SrY2Se4 in C2/m / DFT-r2SCAN / theoretical smallest valence-to-conduction band separation at the same k-point 2.34 eV
CoTa2O7 in P-1, No. 2 / HSE06+D3 / theoretical smallest valence-to-conduction band separation at the same k-point 1.95 eV / density 8.13 g/cm³
MgGa2TiO6 in P-1, No. 2 / r²SCAN+rVV10 / theoretical smallest valence-to-conduction band separation at the same k-point 3.34 eV
K2MnH4 in Pnma, No. 62 / DFT-HSE06 / theoretical smallest valence-to-conduction band separation at the same k-point 4.09 eV
Ba6Zn6ZrS14 in I4/mcm, No. 140 / HSEsol / theoretical smallest valence-to-conduction band separation at the same k-point 2.60 eV / theoretical Eg^SOC 2.54 eV / density 4.54 g/cm³ / energy relative to competing phases 4 meV/atom
ZnRh2SnO6 in C2/m, No. 12 / r²SCAN+rVV10 / theoretical smallest valence-to-conduction band separation at the same k-point 0.05 eV
CaMgMo2N4 in P6_3/mmc, No. 194 / DFT-HSE06 / theoretical smallest valence-to-conduction band separation at the same k-point 1.95 eV
SrSc2SiO6 in P2_1/c, No. 14 / DFT-r2SCAN / theoretical smallest valence-to-conduction band separation at the same k-point 5.08 eV
V2Se9 in C2/c / DFT-HSE06 / theoretical smallest valence-to-conduction band separation at the same k-point 1.74 eV
wurtz-kesterite Cu2ZnGeS4 / DFT-HSE06 / theoretical smallest valence-to-conduction band separation at the same k-point 2.01 eV / theoretical Eg^SOC 2.01 eV [lab value: Cu2ZnGeS4 (orthorhombic, Pmn21): band gap = 2.1 eV; Cu2ZnGeS4 (Pmn21): smallest direct gap = 2.38 eV (300 K, electrolyte electroreflectance)]
Tl2NiGeO4 in P-1 / r²SCAN+U / theoretical smallest valence-to-conduction band separation at the same k-point 2.12 eV
orthorhombic-I HfO2 in Pbca, No. 61 / DFT-HSE06 / theoretical smallest valence-to-conduction band separation at the same k-point 6.13 eV / theoretical Eg^SOC 5.96 eV [lab value: HfO2 (phase not stated): smallest direct gap = 5.9 eV, band gap = 5.78 eV]
FeF4 in I4_1/amd, No. 141 / r²SCAN+U / theoretical smallest valence-to-conduction band separation at the same k-point 3.61 eV
PdS2O7 in P21/c / DFT-HSE06 / theoretical smallest valence-to-conduction band separation at the same k-point 2.09 eV / theoretical Eg^SOC 2.10 eV
K8SrMgW4ReO20(AsO4) in P1, No. 1, no spin / DFT-HSE06 / theoretical smallest valence-to-conduction band separation at the same k-point 4.21 eV / density 3.88 g/cm³
Li2MnScCrO5 in Cc, No. 9 / DFT-HSE06 / theoretical smallest valence-to-conduction band separation at the same k-point 3.61 eV